Computed values

- green phase BaHo2CuO5: HSEsol lattice constant a 11.980 Å, lattice constant b 5.575 Å, lattice constant c 7.033 Å [experiment: a = 12.182, b = 5.663, c = 7.134 Å (diffraction, on the paper's own axes)]
- 1T-VCl2: DFT (PBE) lattice constant a 3.533 Å, lattice constant c 6.863 Å [experiment: a = 3.601, c = 5.835 Å (CdI2 type)]
- Na2Ga2GeS6 (space group No. 43): hybrid DFT (HSE06) lattice constant a 12.574 Å, lattice constant b 22.770 Å, lattice constant c 7.416 Å [experiment: a = 12.405, b = 22.73, c = 7.274 Å (single crystal, 293 K, single-crystal X-ray diffraction, on the paper's own axes)]
- LaNi (space group Cmcm): RPBE lattice constant a 3.907 Å, lattice constant b 11.075 Å, lattice constant c 4.428 Å [experiment: a = 3.907, b = 10.81, c = 4.396 Å (on the paper's own axes)]
- dreyerite (BiVO4): vdW-DF2 lattice constant a 7.476 Å, lattice constant c 6.624 Å [experiment: a = 7.305, c = 6.463 Å (300 K, synchrotron powder XRD)]
- UB2 (space group P6/mmm): DFT (PBE) lattice constant a 3.086 Å, lattice constant c 4.012 Å [experiment: a = 3.13, c = 3.99 Å (AlB2 type)]
- rock-salt SmS (space group Fm-3m), 4f electrons in the valence: DFT (r2SCAN) lattice constant a 5.842 Å [experiment: a = 5.97 Å]
- TbB4 (space group No. 127): rev-vdW-DF2 lattice constant a 7.095 Å, lattice constant c 4.017 Å [experiment: a = 7.119, c = 4.029 Å (tetragonal)]
- PrPt2 (space group Fd-3m): r²SCAN+D3 lattice constant a 7.751 Å [experiment: a = 7.709 Å]
- Lu5In3 (space group No. 193): HSEsol lattice constant a 8.784 Å, lattice constant c 6.357 Å
- 3C-SiC (space group No. 216): r²SCAN+rVV10 lattice constant a 4.352 Å [experiment: a = 4.359 Å (β (fcc))]
- Ba2YInTe5 (space group No. 36): r²SCAN+D3 lattice constant a 4.543 Å, lattice constant b 20.249 Å, lattice constant c 14.205 Å [experiment: a = 4.514, b = 20.087, c = 14.093 Å (153 K, X-ray diffraction, on the paper's own axes)]
- YBCO (Ba2YCu3O7): DFT (LDA) lattice constant a 3.750 Å, lattice constant b 3.815 Å, lattice constant c 11.336 Å [experiment: a = 3.813, b = 3.881, c = 11.63 Å (diffraction, on the paper's own axes)]
- cubic antiperovskite MgNi3C: optB86b-vdW lattice constant a 3.798 Å [experiment: a = 3.812 Å (powder)]
- beta-MnS (space group F-43m): optB88-vdW lattice constant a 5.464 Å [experiment: a = 5.611 Å (sphalerite, 298 K, X-ray diffraction)]
- A15-type V3Ge: r²SCAN+rVV10 lattice constant a 4.724 Å [experiment: a = 4.77 Å (A15)]
- CrC6O6 (space group No. 62): RPBE (remark: it relaxed far from the starting structure) lattice constant a 13.217 Å, lattice constant b 12.301 Å, lattice constant c 7.079 Å [experiment: a = 11.769, b = 11.092, c = 6.332 Å (diffraction, on the paper's own axes)]
- NbI5 (space group No. 2): PBE0 lattice constant a 7.581 Å, lattice constant b 8.124 Å, lattice constant c 10.773 Å, cell angle α 109.82 degrees, cell angle β 91.24 degrees, cell angle γ 115.60 degrees [experiment: a = 7.591, b = 10.322, c = 6.977 Å (X-ray diffraction, on the paper's own axes)]
- TaFe2 (space group No. 194): vdW-DF-cx lattice constant a 4.704 Å, lattice constant c 7.750 Å [experiment: a = 4.8, c = 7.84 Å (MgZn2 type (C14))]
- SrFe12O19 (space group No. 194): RPBE lattice constant a 5.933 Å, lattice constant c 23.461 Å [experiment: a = 5.864, c = 23.03 Å (M-type hexagonal ferrite)]
- alpha-quartz GeO2 (space group No. 152): optB86b-vdW lattice constant a 4.953 Å, lattice constant c 5.704 Å [experiment: a = 4.972, c = 5.648 Å (quartz type)]
- Cs2SnI6 double perovskite: r²SCANh lattice constant a 11.825 Å [experiment: a = 11.534 Å (10 K, time-of-flight neutron powder diffraction)]
- cubic RbCaF3: vdW-DF-cx lattice constant a 4.460 Å [experiment: a = 4.452 Å]
- sanmartinite (ZnWO4): DFT (r2SCAN) lattice constant a 4.678 Å, lattice constant b 5.723 Å, lattice constant c 4.919 Å [experiment: a = 4.693, b = 5.721, c = 4.928 Å (diffraction, on the paper's own axes)]
- eitelite Na2Mg(CO3)2: BEEF-vdW lattice constant a 4.997 Å, lattice constant c 16.754 Å [experiment: a = 4.938, c = 16.388 Å (298 K, synchrotron powder XRD)]